Simulation summary

Calculations on ZrPd$_6$Ga (Amm2, #38) with DFT-PBEsol (remark: doubtful: it relaxed to a cell whose proportions differ from the given one's by over 8%) yield an E$_{form}$ of -0.69 eV atom⁻¹.
With DFT-r2SCAN, we obtain for L12 VRh$_3$ (+1.6% biaxial strain parallel to (111)) a DOS near E$_F$ (about ±0.2 eV) of 0.580 states/eV per atom, an avg. Fermi velocity v$_F$ of 4.940 10⁵ m/s, a ΔE vs. the undeformed cell of 12.63 meV per atom and a ⟨σ$_∥$⟩ (tension positive) of 9.110 GPa.
With DFT (LDA), we obtain for Sc$_2$PdZn (Fm-3m, #225) a mean atomic volume of 16.9 Å^3/atom.
With optB88-vdW, we obtain for Fe11Si5 (Pm-3m) a DOS near E$_F$ (about ±0.4 eV) of 0.788 states/eV per atom, a spin polarization near E$_F$ of 36.89 % and a highest spin moment of any atom of 2.589 μ_B.
With DFT-PBEsol, we obtain for ordered ZnS$_{0.25}$Se$_{0.25}$Te$_{0.5}$ (C2/m, #12) an E$_{form}$ of -0.28 eV atom⁻¹.
Calculations on HfZr$_6$In (Amm2, #38) (-0.8% strain applied along the [001] axis) with DFT-r2SCAN yield a computed band gap of 0.00 eV.
With DFT-r2SCAN, we obtain for TiFe$_2$Si$_3$ (Cmmm, #65) a bulk modulus of 169 GPa.
Calculations on ordered BaMgSi$_{0.5}$Ge$_{0.5}$ (Pmc2$_1$, #26) with DFT-HSE06 yield a computed minimum vertical band gap of 0.394 eV and a median optical excitation energy of 2.155 eV.
With vdW-DF-C09, we obtain for RuCo2NiRh2Al6 (Pmm2) a computed band gap of 0.00 eV.
With DFT-r2SCAN, we obtain for AuSi$_4$Sb$_2$ (C2/m, #12) a mean atomic volume of 21.7 Å^3/atom.
With MACE-MPA-0 (machine-learned potential), we obtain for InGaAlN$_3$ (I2$_1$2$_1$2$_1$, #24) a bulk modulus of 160 GPa.
With r²SCAN-L, we obtain for AgHoO$_2$ (R-3m, #166) (remark: not the ground state) a highest spin moment of any atom of 3.801 μ_B.
With TASK, we obtain for KRuBi$_2$O$_6$ (R3, #146) a net spin moment of 0.30 μB/atom.
With DFT-PBEsol, we obtain for ordered CrTa$_{0.5}$Nb$_{0.5}$C$_2$ (P2/m, #10) a net spin moment of 0.38 μB/atom.
Calculations on ReS2Se6Sn3 (P3m1) with r²SCAN+rVV10 yield a mean atomic volume of 24.3 Å^3/atom.
Calculations on CaCrF6 (R-3m) (on the lattice of SrCrF6) with mBEEF yield a computed band gap of 0.00 eV.
Calculations on La$_2$FeO$_4$ (I4/mmm, #139) with MS1 yield a net spin moment of 0.36 μB/atom.
Calculations on B-Ta$_2$O$_5$ (C2/c, #15) (-4.5% strain applied along the [100] axis) with LAK (remark: doubtful) yield a hole effective mass m$_h$* harmonically averaged over directions of 4.035 mₑ.
When C6H6N2O4S (Cc) is measured, the volume is 10.65 Å³/atom (291 K, diffraction). With MACE-MPA-0+D3(BJ) (machine-learned potential), we obtain for C$_6$H$_6$N$_2$O$_4$S (Cc, #9) (remark: doubtful: it relaxed to a cell whose proportions differ from the given one's by over 8%) a mean atomic volume of 10.9 Å^3/atom.
With DFT-r2SCAN, we obtain for Pt$_3$Ni$_5$Ge$_3$Si$_5$ (Cm, #8) (at 3 GPa) a first-shell Pt bond distance (max.) of 2.854 Å and a volume strain ε$_V$ of -1.681 %.
Calculations on ScIn3C3 (P63/mmc) (on the lattice of ScGa3C3) with HSE12s yield a computed minimum vertical band gap of 1.650 eV and a hole effective mass m$_h$* harmonically averaged over directions of 0.296 mₑ.
Calculations on Co$_3$CuNi$_4$ (Cm, #8) (-1.5% biaxial strain parallel to (001)) with DFT-r2SCAN yield a cell parameter a of 15.99 Å, a b of 2.411 Å, a c-axis length of 4.393 Å, a mass per unit volume of 9.378 g/cm^3, an average nearest-neighbour interatomic distance of 2.404 Å and a minimum distance from Co to its nearest neighbors of 2.384 Å.
In the lab, unstrained CdS (hexagonal (greenockite)) shows a band gap of 2.42 eV (direct). Calculations on CdS (R3m) (+1.5% uniaxial strain along [1-100]) with r²SCAN+rVV10 yield a computed band gap of 1.49 eV.
Calculations on AgH$_4$C$_2$N$_3$S$_2$ (P2$_1$/c, #14) with HSE06+D3(BJ) yield a computed minimum vertical band gap of 3.723 eV.
In experiments on C6F6 (I41/a), the volume is 12.62 Å³/atom (125 K, diffraction). With HSE06+D3(BJ), we obtain for C$_6$F$_6$ (P2$_1$/c, #14) a mean atomic volume of 12.9 Å^3/atom.
With SevenNet-l3i5 (machine-learned potential), we obtain for MnRuCoGa (R3m) a mean atomic volume of 12.7 Å^3/atom.
With DFT-r2SCAN, we obtain for Ti$_4$Mn (I4/m, #87) a mean atomic volume of 15.6 Å^3/atom.
Calculations on TaHfW$_2$ (Fm-3m, #225) with vdW-DF2 yield a minimum optical phonon frequency ω$_{min}$ at the Γ point (imaginary modes negative) of 129.9 cm^-1.
Calculations on Hg$_2$ZnSeTe$_2$ (P3m1, #156) with vdW-DF yield a modulus of rigidity (Hill average) of 10.87 GPa, an isotropic Young's modulus in the Voigt–Reuss–Hill (VRH) scheme of 29.73 GPa, a stiffness matrix element C11 of 53.67 GPa, a stiffness matrix element C12 of 31.16 GPa, a stiffness matrix element C13 of 25.59 GPa and a stiffness matrix element C33 of 64.06 GPa.
Calculations on BaSrCdP2 (Cmc2_1) (fixed BaSrZnP2 cell) with DFT-HSE06 yield a computed minimum vertical band gap of 1.657 eV.
With DFT-PBEsol, we obtain for BaCoNi3O8 (R-3m) (on the lattice of CaCoNi3O8) a polycrystalline transverse sound velocity of 2.798 km s⁻¹ and a Debye temperature Θ$_D$ from the average sound velocity of 418.9 K.
Calculations on TiVNiSi$_3$ (Amm2, #38) with DFT-r2SCAN yield a DOS near E$_F$ (about ±0.2 eV) of 0.537 states/eV per atom.